Simulation summary

According to r2SCAN with independent particles and HSE06's gap, at long wavelengths, cubic bismuth germanate in I-43d (r²SCAN-relaxed geometry) has a real part of the refractive index of 2.01 and a birefringence Δn of 0.000. Experiment gives Bi4Ge3O12 (I-43d) a refractive index of 2.07 (eulytine, single crystal, 298 K).
According to RPBE, β-iron selenide in P4/nmm has a mean atomic volume of 28.0 Å^3/atom. When it is measured, the volume is 19.65 Å³/atom (293 K, diffraction).
According to optB86b-vdW, fcc aluminum has a unit cell dimension a of 4.034 Å. Measurements on it find a = 4.05 Å (fcc, 298 K, X-ray diffraction).
At the HSE06+D3 level, monoclinic K3GdF6 in P21/c shows a mean atomic volume of 18.5 Å^3/atom.
According to BEEF-vdW, KAl3(SO4)2(OH)6 in R-3m has an E_f of -1.80 eV/atom. Experimentally, it has a formation enthalpy of -5170 kJ/mol (alunite, 298 K).
According to revPBE+D3, kesterite CZTS has a unit cell dimension a of 5.364 Å and a lattice parameter c of 10.730 Å. Measurements on Cu2ZnSnS4 (I-4) find a = 5.427, c = 10.854 Å (kesterite).
According to MS2, cubic uranium monoxide in Fm-3m has an E_f of -2.16 eV/atom.
According to PET-OMATPES (a learned potential that was trained on r2SCAN), at its own relaxed structure and not DFT's, Na2Ti3O7 in P21/m has an E_f of -2.99 eV/atom. When it is measured, the formation enthalpy is -3482 kJ/mol (298 K, Kubaschewski's thermochemical tables).
According to vdW-DF2, cubic Ba4Cu3Ge20 in Pm-3n has a mean atomic volume of 26.1 Å^3/atom. When it is measured, the volume is 22.53 Å³/atom (diffraction).
At the LDA level, rock salt potassium chloride shows a transverse optical phonon frequency at the Γ point of 161 cm-1. Measurements on it find a zone-centre TO phonon of 142 cm⁻¹ (infrared reflectivity oscillator fit).
According to r2SCAN+rVV10, B1 lanthanum monotelluride has a unit cell dimension a of 6.462 Å. In experiments on LaTe (Fm-3m), a = 6.436 Å (diffraction).
At the HSE06 level, beta-germanium nitride shows a computed E_gap of 3.78 eV.
At the LDA level, cubic indium monotelluride in Fm-3m shows a unit cell dimension a of 6.098 Å. As measured, InTe (Fm-3m) has a = 6.18 Å (cubic rocksalt, 300 K, powder X-ray diffraction).
At the PBE0 level, hexagonal yttrium orthoaluminate in P63/mmc shows a mean atomic volume of 11.7 Å^3/atom. Measurements on YAlO3 (P63/mmc) find a volume of 12.34 Å³/atom (diffraction).
According to PBEsol, C15 ZrMo2 in Fd-3m has a mean atomic volume of 17.8 Å^3/atom. Experiment gives ZrMo2 (Fd-3m) a volume of 18.20 Å³/atom (diffraction).
At the DD-r2SCANH with spin-orbit coupling level, monoclinic rubidium tetrachloroaurate in C2/c (at the r2SCAN+rVV10 geometry) shows a computed E_gap of 4.41 eV. In experiments on it, the optical gap is 2.37 eV (layered ABX4 type, monoclinic, powder absorption spectroscopy).